Computed values

## Al1 Ca2 Ga1 O5 (P1, no. 1)
DFT-PBEsol results
formation energy: -2.82 eV/atom

## Ga4 Ir5 Ru1 (P4/mmm, no. 123)
DFT-PBEsol results
formation energy: -0.27 eV/atom

## Cs2Ge3Te5 (C2/m)
SCAN+rVV10 results
remark: doubtful: it includes the strain energy of another functional's geometry
formation energy: -0.45 eV/atom

## Nb1 Ta4 Te4 (I4/m, no. 87)
DFT-r2SCAN results
remark: doubtful: it relaxed to a cell whose proportions differ from the given one's by over 8%
formation energy: -0.25 eV/atom

## Cu2 Ir3 Rh1 Sc6 (Cm, no. 8)
SOGGA results
remark: doubtful: it includes the strain energy of another functional's geometry
formation energy: -0.72 eV/atom

## chalcopyrite copper indium sulfide
TM results
remark: doubtful: it includes the strain energy of another functional's geometry
formation energy: -0.47 eV/atom
measured: formation enthalpy -221.7 kJ/mol, or -0.5744 eV/atom

## Al1 Rb1 S2 (C2, no. 5)
WC results
remark: doubtful: it includes the strain energy of another functional's geometry
formation energy: -1.36 eV/atom

## Pt2Cu13 (P-1)
DFT-PBEsol results
formation energy: -0.06 eV/atom

## In1 Ni1 Ru1 Zr1 (F4̄3m, no. 216)
DFT-PBEsol results
formation energy: -0.36 eV/atom

## YGe3 (Cmcm)
DFT-HSE06 results
remark: doubtful: it includes the strain energy of another functional's geometry
formation energy: -0.48 eV/atom

## Ga3 N1 P2 (Imm2, no. 44)
mBEEF results
remark: doubtful: it includes the strain energy of another functional's geometry
formation energy: -0.37 eV/atom

## Rh3 Ti2 Y1 (P4/mmm, no. 123)
DFT-PBEsol results
formation energy: -0.76 eV/atom

## Se6 Ta1 Zr2 (R3̄, no. 148)
r²SCAN+D3(BJ) results
formation energy: -1.33 eV/atom

## Fe1 Mo1 Ta2 (Fm3̄m, no. 225)
r²SCAN+rVV10 results
remark: doubtful: it includes the strain energy of another functional's geometry
formation energy: -0.08 eV/atom

## Mo4 Pt4 Ru4 Ta1 W3 (Immm, no. 71)
r²SCAN+SOC results
remark: doubtful: it includes the strain energy of another functional's geometry
formation energy: -0.23 eV/atom

## YPtZnAl2 (I4mm)
DFT-PBEsol results
formation energy: -0.77 eV/atom

## Ag3 Ba1 Ca2 O6 (C2/m, no. 12)
DFT-HSE06 results
formation energy: -1.35 eV/atom

## In2 Sr1 Y3 (Pmc2₁, no. 26)
PET-OMAD-S (machine-learned potential) results
formation energy: -0.38 eV/atom

## La2 O5 Pb1 (Pbam, no. 55)
SCAN+rVV10 results
formation energy: -2.82 eV/atom

## Ir2 La2 Ni1 Ru1 (C2/m, no. 12)
DFT-r2SCAN results
formation energy: -0.54 eV/atom

## C1 Sb1 Ti2 (P6₃/mmc, no. 194)
DFT-PBEsol results
formation energy: -0.79 eV/atom

## IrNi3CuAl5 (P4mm)
MACE-MPA-0 (machine-learned potential) results
formation energy: -0.62 eV/atom

## Ga1 La2 Ni2 (C2/c, no. 15)
DFT-r2SCAN results
formation energy: -0.46 eV/atom

## germanium phosphide (GeP) (R3̄m, no. 166), 2D slab, number of layers: 1
PET-OMat-S (machine-learned potential) results
remark: doubtful: it includes the strain energy of another functional's geometry
formation energy: 0.00 eV/atom

## ordered WSTe₀.₂₅Se₀.₇₅ (Cm, no. 8)
PET-MAD-S 1.6+D3(BJ) (machine-learned potential) results
formation energy: -0.73 eV/atom

## Co3 Ir5 Ru4 (C2, no. 5)
MACE-MPA-0 (machine-learned potential) results
formation energy: 0.04 eV/atom

## Ag1 Al2 Li1 Se8 Sn2 (Imm2, no. 44)
SCAN results
remark: doubtful: it includes the strain energy of another functional's geometry
formation energy: -0.67 eV/atom

## Pt3 Ta4 Ti1 (Cmmm, no. 65)
DFT-r2SCAN results
formation energy: -0.55 eV/atom

## Ba3Ga2GeSi (C2/c)
DFT-PBEsol results
formation energy: -0.53 eV/atom

## Al1 Y1 (Pm3̄m, no. 221)
vdW-DF3-opt1 results
remark: doubtful: it includes the strain energy of another functional's geometry
formation energy: -0.46 eV/atom

## ordered Ba₀.₅Sr₀.₅IrRh₂In₄ (P2/m, no. 10)
DFT-HSE06 results
formation energy: -0.46 eV/atom

## Al6 B1 C2 In3 (C2/m, no. 12)
DFT-HSE06 results
formation energy: 0.04 eV/atom